First-principles data

inverse perovskite PbSr3O was studied in vdW-DF-cx, where its speed of sound (longitudinal, polycrystalline) equals 4.090 km/s, its S-wave velocity of the polycrystalline material equals 2.571 km/s and its θ_D^el equals 280.9 K.
SrI2 in Fm-3m (+3% biaxial strain in the (001) plane, other dimensions held) was studied in HSE06@PBE, where its calculated energy gap equals 3.96 eV.
Within PBE, CdPbS2 in P3m1 is found to have a calculated min. direct gap of 1.826 eV.
Within PBEsol, TlAu2Y in Fm-3m (at 1.5 GPa) (remark: without LO-TO splitting) is found to have an ω_max(Γ) of 137 cm-1.
Ta2ZrHgO8 in Cm was studied in SevenNet-0+D3(BJ) (machine-learned potential) (remark: without LO-TO splitting), where its ω_max(Γ) equals 916 cm-1.
Within CHGNet 0.3.0 (machine-learned potential), CoB in Pnma is found to have an average volume per atom of 7.8 Å³ per atom. Experimentally, it has a volume of 7.86 Å³/atom (diffraction).
Within PBEsol, Al2AsPO8 in I-4 is found to have an average volume per atom of 16.1 Å³ per atom.
ordered K0.5Li0.5HS in P-4m2 was studied in PBEsol, where its average volume per atom equals 19.4 Å³ per atom.
Within PBEsol, ordered Ta0.75Nb0.25Al in I4/mmm is found to have a ΔE_f of -0.23 eV atom⁻¹.
Within r2SCAN, VNa3O4 in I-42m is found to have an ε(0) of 5.0.
Within PW91, PbGeSSe in Pmc2_1 (-1.5% biaxial strain in the (010) plane) is found to have a calculated min. direct gap of 0.990 eV.
GaBP2 in P-4m2 was studied in PBEsol, where its calculated energy gap equals 0.23 eV.
Within GW (G0W0@PBE), rock-salt PbTe is found to have a calculated energy gap of 0.96 eV. Experimentally, it has a band gap of 0.3 eV (rock-salt).
Within r2SCAN+rVV10, In3PAs2 in I-4m2 is found to have an average volume per atom of 27.3 Å³ per atom.
Sn3TiS7Se in P3m1 (-2.4% uniaxial strain along [1-100], other dimensions held) was studied in PET-OMat-S+D3(BJ) (machine-learned potential), where its E_strained − E_unstrained equals 5.304 meV per atom and its longitudinal stress in uniaxial tension (+) or compression (−) equals -3.268 GPa.
AlCuTi in I4mm (on the lattice of NiCuAl) was studied in PET-OMat-S (machine-learned potential), where its elastic stiffness c44 equals 106.2 GPa and its Poisson's ratio from the Hill-averaged bulk and shear moduli equals 0.376.